Simulation summary

PET-OMat-S (machine-learned potential) run on β-niobium hemicarbide, zirconium substitutional on niobium, 1 in 18 finished: substitution energy = -0.23 eV
DFT-PBEsol run on Y2ScGa9 (P4/mmm), neutral Y vacancy, 48-atom cell, from the pure elements finished: energy of formation = 2.99 eV
PET-OMat-S (machine-learned potential) run on Ba3Au2Ge4 (C2/m) finished: mean atomic volume = 28.8 Å³/atom
vdW-DF3-opt1 run on La2NiAl4Ge2 (I4/mmm) finished: calculated band gap Eg = 0.00 eV
DFT-PBEsol run on Hg5S3Se2 (C2) finished: shortest nearest-neighbor distance = 2.538 angstrom
vdW-DF-cx run on Li3SbNi2O6 (C2/m) finished: largest atomic spin magnetic moment = 1.516 μB; vs experimental value: ordered moment 1.62 μB (for Ni, low-temperature neutron powder diffraction)
DFT-HSE06 run on Au2GaTe3 (Cc) finished: DOS within ~0.4 eV of EF = 0.343 states/eV per atom
optB86b-vdW run on Zr2NbIn(110) slab (P4/mmm), 12.4 Å film finished: E_vac − EF = 4.38 eV
DFT-HSE06 run on CaTi2Ga4 (I4/mmm) finished: calculated band gap Eg = 0.00 eV
DFT-PBEsol run on AgCu9 (C2/m) finished: DOS within ~0.2 eV of EF = 0.301 states/eV per atom
mTASK run on BaIn (Cmcm), (001) surface, 5.5 Å film finished: E_vac − EF = 1.53 eV
HSE12s run on InSnBi(11-20) slab (P3m1), 5.1 Å film (remark: doubtful: it includes the strain energy of another functional's geometry) finished: surface formation energy = 0.29 J m-2
DFT-r2SCAN run on CaPtF6 (calcium hexafluoroplatinate(IV)) (R-3), lutetium substitutional on calcium, 1 in 4 finished: net μ_spin per cell = 1 μB, largest atomic spin magnetic moment = 0.216 μB
DFT-PBEsol run on Cu2ZnSnS4 (Pmn21), Nb substituting for Sn, 1 in 4 finished: substitution energy = -0.49 eV
r2SCAN+D3(BJ)-ATM run on NaIBr2 (P63/mmc), tellurium substitutional on bromine, 1 in 16 finished: substitution energy = 1.91 eV
PET-OMat-S (machine-learned potential) run on Zr2Ni2Ag (P4/mbm) finished: bulk modulus = 127 GPa
DFT-r2SCAN run on TiMoB4 (P6/mmm), neutral molybdenum-site vacancy, 24-atom cell finished: mean outward relaxation of the nearest neighbours around the defect = -0.053 angstrom, largest displacement magnitude among host-lattice atoms = 0.060 angstrom
r2SCAN+rVV10 run on Ba2AgCu(010) slab (P21/m), 4.6 Å film (remark: doubtful) finished: DOS within ~0.2 eV of EF = 0.453 states/eV per atom
SG4 run on La2Cu4Ge3As (P4mm), silicon substitutional on germanium (site 1 of 3), 1 in 9 (remark: doubtful: it includes the strain energy of another functional's geometry) finished: substitution energy = -0.13 eV
SevenNet-l3i5 (machine-learned potential) run on MnCo3Ru2 (Amm2) finished: transverse acoustic velocity vT in polycrystalline form = 2.814 km s⁻¹, Debye temperature from elastic wave velocities = 410.6 K
optB88-vdW run on La2Cu4AlSn3 (C222), Zn substituting for Sn (4-fold site), 1 in 9 finished: DOS within ~0.4 eV of EF = 0.428 states/eV per atom
DFT-HSE06 run on Sr2CuZn2Sb3 (P63/mmc), neutral zinc self-interstitial, 48-atom cell, from the pure elements (remark: doubtful: it includes the strain energy of another functional's geometry) finished: energy of formation = 1.41 eV
r2SCAN+rVV10 run on Sr2NiCu3Si2 (P3m1), (11-20) surface, 8.1 Å film finished: DOS within ~0.2 eV of EF = 0.449 states/eV per atom
DFT-r2SCAN run on Sc3Co7Ga2 (C2/m), iron substitutional on cobalt (6-fold site), 1 in 21 finished: DOS within ~0.4 eV of EF = 0.793 states/eV per atom, spin polarisation of the electronic states near the Fermi level = -46.04 %, net μ_spin per cell = 27.64 μB, largest atomic spin magnetic moment = 2.784 μB